AgZn (space group Pm-3m), using the AgCd cell parameters / DFT (PBEsol) / nearest-neighbor distance averaged over all atoms: 2.868 Å / mean distance between the zinc site and the 8 closest atoms: 2.868 Å
1T-HfSe2 (space group P-3m1) / GW (G0W0 from PBE) / calculated Eg (direct): 2.298 eV [measured: smallest direct gap 2.02 eV (1T, reflectivity)]
Sc2InN3 (space group P-3m1), under 3 GPa / DFT (PBEsol) / average electron effective mass: 0.51 m_0
FeAuNi2 (space group R-3m) / DFT (PBEsol) / mean atomic volume: 12.6 Å3/atom